First-principles data

With r²SCAN+rVV10, we obtain for CdS (R-3) a bulk modulus of 50 GPa. Experimentally, CdS (hexagonal, P63mc) has a bulk modulus of 59 GPa (polycrystal, 293 K).
Calculations on rhombohedral CeN<sub>2</sub>Th (#166) with r2SCAN yield a bulk modulus of 144 GPa.
With r2SCAN, we obtain for monoclinic N<sub>5</sub>Sc<sub>6</sub> (#12) a bulk modulus of 175 GPa.
With r2SCAN, we obtain for cubic Ir<sub>2</sub>OTaTi<sub>3</sub> (#227) a bulk modulus of 235 GPa.
Calculations on hexagonal In<sub>2</sub>N<sub>7</sub>Ti<sub>8</sub> (#187) with LDA yield a bulk modulus of 225 GPa.
With r2SCAN, we obtain for cubic Cu<sub>3</sub>O<sub>6</sub>W (#205) a bulk modulus of 131 GPa.
Calculations on tetragonal AsSi<sub>3</sub>Ta<sub>2</sub> (#129) with r2SCAN yield a bulk modulus of 174 GPa.
With r²SCAN+rVV10, we obtain for AcSCl (Pnma) a bulk modulus of 60 GPa.
With r2SCAN, we obtain for trigonal Co<sub>2</sub>Ni (#164) a bulk modulus of 225 GPa.
Calculations on tetragonal CuPb<sub>2</sub>Tl<sub>2</sub> (#100) with r2SCAN yield a bulk modulus of 41 GPa.
With r2SCAN, we obtain for Zn12Sn5Si7N24 (P1) a bulk modulus of 183 GPa.
With r2SCAN, we obtain for Sc4GeSe3 (Pnnm) a bulk modulus of 84 GPa.
Calculations on tetragonal C<sub>3</sub>NScTa<sub>2</sub>Ti (#129) with r2SCAN yield a bulk modulus of 283 GPa.
With r2SCAN, we obtain for Nb5C4N (I4/m) a bulk modulus of 306 GPa.
Calculations on tetragonal BiPt<sub>5</sub>Sn (#139) with r2SCAN yield a bulk modulus of 183 GPa.
With r2SCAN, we obtain for Ni3Ir2Zn4GeSb (Cmmm) a bulk modulus of 57 GPa.
Calculations on tetragonal Ge<sub>2</sub>NY<sub>4</sub> (#139) with r2SCAN yield a bulk modulus of 89 GPa.
With r2SCAN, we obtain for Zn2P (P-3m1) a bulk modulus of 65 GPa.
Calculations on wurtzite-derived Mg<sub>2</sub>N<sub>3</sub>Sb with r²SCAN+rVV10 yield a bulk modulus of 127 GPa.
With r2SCAN, we obtain for scheelite calcium tungstate a bulk modulus of 85 GPa. Measurements on it find a bulk modulus of 77 GPa (scheelite, powder, high-pressure X-ray diffraction).
Calculations on D8m Cr<sub>5</sub>Si<sub>3</sub> (no spin) with r2SCAN yield a bulk modulus of 247 GPa.
With r2SCAN, we obtain for tetragonal CrNaO<sub>16</sub>ReRu<sub>2</sub>Sr<sub>3</sub> (#115) a bulk modulus of 54 GPa.
With r2SCAN, we obtain for monoclinic As<sub>2</sub>FeMo (#11) a bulk modulus of 123 GPa.
With r2SCAN, we obtain for tetragonal As<sub>2</sub>MgO<sub>4</sub> (#135) a bulk modulus of 63 GPa.
Calculations on trigonal AgAsBr<sub>5</sub>Ca<sub>2</sub>La (#164) with r²SCAN+rVV10 yield a bulk modulus of 21 GPa.
With r2SCAN, we obtain for orthorhombic Ba<sub>4</sub>Hf<sub>2</sub>O<sub>11</sub>Sc<sub>2</sub> (#46) a bulk modulus of 131 GPa.
Calculations on BiSe (R3m) with LDA yield a bulk modulus of 49 GPa.
With r²SCAN+U, we obtain for cubic ordered BaHf<sub>0.5</sub>Ti<sub>0.5</sub>O<sub>3</sub> (#225) a bulk modulus of 176 GPa.
With r²SCAN+rVV10, we obtain for orthorhombic ClLiO<sub>3</sub>U (#74) a bulk modulus of 48 GPa.
With r2SCAN, we obtain for orthorhombic KS<sub>4</sub>Ta<sub>2</sub> (#59) a bulk modulus of 55 GPa.
Calculations on rhombohedral NiPdY<sub>3</sub> (#148) with r2SCAN yield a bulk modulus of 67 GPa.
Calculations on CaSO3 (P21/c) with r2SCAN yield a bulk modulus of 61 GPa.